Simulation summary

When Hf5ZrCN5 [Cm] is calculated with PET-OMat-S (machine-learned potential), the shear modulus (Hill average) is 146.1 GPa, the Young's modulus (Hill average) is 366.0 GPa, the Poisson's ratio (Hill average) is 0.253, the longitudinal speed of sound in a polycrystal is 5.969 km/s, the transverse speed of sound in a polycrystal is 3.433 km/s and the elastic Debye temperature is 497.2 K. We ran SevenNet-0 (machine-learned potential) on LaYGa₂O₆ [P4/mmm] and found that its shear modulus (Hill average) is 78.30 GPa, its Young's modulus (Hill average) is 205.1 GPa, its elastic constant C11 is 286.6 GPa, its elastic constant C12 is 129.9 GPa, its elastic constant C13 is 122.6 GPa and its elastic constant C33 is 294.8 GPa. When Al₃As₂Sb [P3m1] (at the lattice parameters of Al₃P₂Sb) is calculated with PBEsol, the shear modulus (Hill average) is 34.32 GPa, the Young's modulus (Hill average) is 91.06 GPa, the elastic constant C11 is 140.6 GPa, the elastic constant C12 is 63.47 GPa and the elastic constant C13 is 56.63 GPa. We ran SevenNet-0+D3(BJ) (machine-learned potential) on CuAg₂TeS₃I [Cm] and found that its shear modulus (Hill average) is 5.63 GPa and its Young's modulus (Hill average) is 16.08 GPa. When SnGeSe₂ [P4/mmm] is calculated with PBEsol (remark: doubtful), the shear modulus (Hill average) is 37.42 GPa, the Young's modulus (Hill average) is 93.26 GPa, the elastic constant C11 is 111.0 GPa, the elastic constant C12 is 63.20 GPa, the elastic constant C13 is 9.40 GPa and the elastic constant C33 is 165.3 GPa. We ran SevenNet-l3i5 (machine-learned potential) on Al₇P₄As₂Sb [Cm] and found that its shear modulus (Hill average) is 33.83 GPa, its Young's modulus (Hill average) is 87.37 GPa, its Poisson's ratio (Hill average) is 0.291, its Vickers hardness (empirical estimate) is 5.108 GPa, its longitudinal speed of sound in a polycrystal is 6.135 km/s and its transverse speed of sound in a polycrystal is 3.330 km/s. We ran EAM (force field) on Fe₂Pt₃Ni₃ [P4mm] and found that its shear modulus (Hill average) is 53.32 GPa, its Young's modulus (Hill average) is 146.1 GPa, its elastic constant C11 is 264.6 GPa, its elastic constant C12 is 155.0 GPa, its elastic constant C13 is 174.8 GPa and its elastic constant C33 is 184.5 GPa. When NbTiCo4 [F-43m] is calculated with SevenNet-0 (machine-learned potential), the shear modulus (Hill average) is 54.69 GPa, the Young's modulus (Hill average) is 150.1 GPa, the elastic constant C11 is 254.0 GPa, the elastic constant C12 is 166.6 GPa, the elastic constant C44 is 63.52 GPa and the Poisson's ratio (Hill average) is 0.372. As measured, Pd (Fm-3m) has a shear modulus of 44.1 GPa (polycrystal, 293 K), a Young's modulus of 112 GPa, a Poisson's ratio of 0.394 (fcc, 298 K, annealed), a longitudinal speed of sound of 4.68 km/s (polycrystal) and a transverse speed of sound of 1900 m/s (fcc). We ran SevenNet-l3i5 (machine-learned potential) on face-centered cubic Pd and found that its shear modulus (Hill average) is 53.13 GPa, its Young's modulus (Hill average) is 144.0 GPa, its energy relative to the hcp structure is -10.84 meV/atom, its Poisson's ratio (Hill average) is 0.355, its longitudinal speed of sound in a polycrystal is 4.554 km/s and its transverse speed of sound in a polycrystal is 2.156 km/s. We ran MACE-MPA-0 (machine-learned potential) on FeCoPt₂ [I4̄m2] and found that its shear modulus (Hill average) is 86.86 GPa, its Young's modulus (Hill average) is 230.3 GPa, its elastic constant C11 is 278.2 GPa, its elastic constant C12 is 206.6 GPa, its elastic constant C13 is 172.5 GPa and its elastic constant C33 is 325.4 GPa. We ran MACE-MPA-0 (machine-learned potential) on Sr₂SnTiO₆ [P4/mmm] and found that its shear modulus (Hill average) is 92.81 GPa, its Young's modulus (Hill average) is 232.0 GPa, its elastic constant C11 is 281.4 GPa, its elastic constant C12 is 101.2 GPa, its elastic constant C13 is 86.37 GPa and its elastic constant C33 is 281.3 GPa. When Nb₅SiC₆ [P31m] is calculated with MACE-MPA-0 (machine-learned potential), the shear modulus (Hill average) is 65.55 GPa, the Young's modulus (Hill average) is 179.4 GPa, the elastic constant C11 is 307.7 GPa, the elastic constant C12 is 232.3 GPa, the elastic constant C13 is 137.7 GPa and the elastic constant C33 is 420.7 GPa. When InGaAlP3 [Cm] is calculated with GFN1-xTB (tight binding), the shear modulus (Hill average) is 34.02 GPa, the Young's modulus (Hill average) is 88.10 GPa, the Poisson's ratio (Hill average) is 0.295, the Vickers hardness (empirical estimate) is 5.136 GPa, the longitudinal speed of sound in a polycrystal is 5.660 km/s and the transverse speed of sound in a polycrystal is 3.052 km/s. When MgMnO₂ [P3m1] is calculated with SevenNet-0 (machine-learned potential), the shear modulus (Hill average) is 33.28 GPa, the Young's modulus (Hill average) is 89.08 GPa, the elastic constant C11 is 146.1 GPa, the elastic constant C12 is 67.50 GPa, the elastic constant C13 is 57.99 GPa and the elastic constant C33 is 167.9 GPa. When Si₃Ge₂Sn [P3m1] is calculated with PET-MAD-S 1.6 (machine-learned potential), the shear modulus (Hill average) is 40.08 GPa, the Young's modulus (Hill average) is 100.8 GPa, the elastic constant C11 is 126.7 GPa, the elastic constant C12 is 42.75 GPa, the elastic constant C13 is 34.95 GPa and the elastic constant C33 is 144.0 GPa. When TaSi3C4 [P3m1] is calculated with SevenNet-0 (machine-learned potential), the shear modulus (Hill average) is 94.06 GPa, the Young's modulus (Hill average) is 244.1 GPa, the elastic constant C11 is 335.3 GPa, the elastic constant C12 is 131.9 GPa, the elastic constant C13 is 121.8 GPa and the elastic constant C33 is 389.2 GPa. We ran MACE-MPA-0 (machine-learned potential) on Li₄MoRu₃P₄ [Amm2] and found that its shear modulus (Hill average) is 31.13 GPa and its Young's modulus (Hill average) is 80.88 GPa. When Sr₂InSbS₆ [Pmm2] is calculated with PET-OMat-S (machine-learned potential), the shear modulus (Hill average) is 14.04 GPa and the Young's modulus (Hill average) is 37.64 GPa. When In₄PN₃ [P4̄3m] is calculated with PBE+D3 (remark: doubtful), the shear modulus (Hill average) is 38.12 GPa, the Young's modulus (Hill average) is 101.1 GPa, the elastic constant C11 is 128.3 GPa, the elastic constant C12 is 80.50 GPa, the elastic constant C44 is 52.13 GPa and the Poisson's ratio (Hill average) is 0.325. We ran PBE on CsRbHfI₆ [F4̄3m] and found that its shear modulus (Hill average) is 4.22 GPa, its Young's modulus (Hill average) is 10.82 GPa, its elastic constant C11 is 12.32 GPa, its elastic constant C12 is 6.27 GPa and its elastic constant C44 is 5.27 GPa. Experiment gives Ir (Fm-3m) a shear modulus of 214 GPa, a Poisson's ratio of 0.26 and a longitudinal speed of sound of 5285 m/s (polycrystal, 293 K). Experiment gives Ir (fcc, Fm-3m) a Young's modulus of 515 GPa and a transverse speed of sound of 3050 m/s. When hcp Ir [P6₃/mmc] is calculated with MEAM (force field), the shear modulus (Hill average) is 222.0 GPa, the Young's modulus (Hill average) is 555.4 GPa, the energy relative to the fcc structure is 39.87 meV/atom, the Poisson's ratio (Hill average) is 0.251, the longitudinal speed of sound in a polycrystal is 5.442 km/s and the transverse speed of sound in a polycrystal is 3.139 km/s. When Te (A8, P3121) is measured, the shear modulus is 16.7 GPa. When Te (P3121) is measured, the Young's modulus is 41 GPa. We ran PBEsol on Te [Pm3̄m] (remark: doubtful) and found that its shear modulus (Hill average) is 7.20 GPa, its Young's modulus (Hill average) is 20.76 GPa, its elastic constant C11 is 96.71 GPa and its elastic constant C12 is 39.87 GPa. We ran MACE-MPA-0 (machine-learned potential) on LiAgCSe3 [Cc] and found that its shear modulus (Hill average) is 8.44 GPa and its Young's modulus (Hill average) is 22.79 GPa. When Mn2CoNi2 [I4mm] is calculated with MACE-MPA-0 (machine-learned potential), the shear modulus (Hill average) is 86.51 GPa, the Young's modulus (Hill average) is 224.8 GPa, the elastic constant C11 is 330.3 GPa, the elastic constant C12 is 79.35 GPa, the elastic constant C13 is 150.5 GPa and the elastic constant C33 is 259.8 GPa. When NaAlTe2 [P3m1] is calculated with SevenNet-0 (machine-learned potential), the shear modulus (Hill average) is 4.40 GPa, the Young's modulus (Hill average) is 12.20 GPa, the elastic constant C11 is 27.68 GPa, the elastic constant C12 is 15.21 GPa, the elastic constant C13 is 10.91 GPa and the elastic constant C33 is 30.65 GPa. When Ti₃Ge [Pm3̄n] is calculated with PET-OMat-S (machine-learned potential), the shear modulus (Hill average) is 46.70 GPa, the Young's modulus (Hill average) is 123.4 GPa, the elastic constant C11 is 192.3 GPa, the elastic constant C12 is 76.86 GPa, the elastic constant C44 is 40.51 GPa and the Poisson's ratio (Hill average) is 0.322. In the lab, AlN (P63mc) shows a shear modulus of 126 GPa (ceramic, hot-pressed), a Young's modulus of 308 GPa (ceramic, 298 K, dense), a C11 of 411 GPa (wurtzite, single crystal, Brillouin scattering), a C12 of 149 GPa, a C13 of 100 GPa and a C33 of 389 GPa. We ran PET-MAD-S 1.6 (machine-learned potential) on wurtzite AlN [P63mc] and found that its shear modulus (Hill average) is 126.5 GPa, its Young's modulus (Hill average) is 311.4 GPa, its elastic constant C11 is 378.6 GPa, its elastic constant C12 is 118.0 GPa, its elastic constant C13 is 96.52 GPa and its elastic constant C33 is 358.0 GPa. We ran SevenNet-l3i5+D3(BJ) (machine-learned potential) on Li₂TaOF₅ [P3₁] and found that its shear modulus (Hill average) is 36.41 GPa, its Young's modulus (Hill average) is 89.79 GPa, its elastic constant C11 is 96.09 GPa, its elastic constant C12 is 28.69 GPa, its elastic constant C13 is 35.70 GPa and its elastic constant C33 is 115.0 GPa. We ran SevenNet-l3i5 (machine-learned potential) on LiNbCl6 [R-3] and found that its shear modulus (Hill average) is 7.23 GPa, its Young's modulus (Hill average) is 17.35 GPa, its elastic constant C11 is 16.17 GPa, its elastic constant C12 is 1.93 GPa, its elastic constant C13 is 7.13 GPa and its elastic constant C33 is 28.86 GPa. When TaZrN₂ [P6̄] is calculated with MACE-MPA-0 (machine-learned potential), the shear modulus (Hill average) is 92.01 GPa, the Young's modulus (Hill average) is 242.5 GPa, the elastic constant C11 is 347.6 GPa, the elastic constant C12 is 187.9 GPa, the elastic constant C13 is 136.8 GPa and the elastic constant C33 is 377.7 GPa. When ZnSiO₃ [R32] is calculated with SevenNet-0 (machine-learned potential), the shear modulus (Hill average) is 67.40 GPa, the Young's modulus (Hill average) is 181.1 GPa, the elastic constant C11 is 306.0 GPa, the elastic constant C12 is 202.3 GPa, the elastic constant C13 is 92.10 GPa and the elastic constant C33 is 355.9 GPa. We ran rigid-ion Morse (force field) on MgCo₂O₃ [Cmc2₁] and found that its shear modulus (Hill average) is 32.27 GPa, its Young's modulus (Hill average) is 88.69 GPa, its Poisson's ratio (Hill average) is 0.374, its longitudinal speed of sound in a polycrystal is 6.049 km/s, its transverse speed of sound in a polycrystal is 2.713 km/s and its elastic Debye temperature is 397.9 K.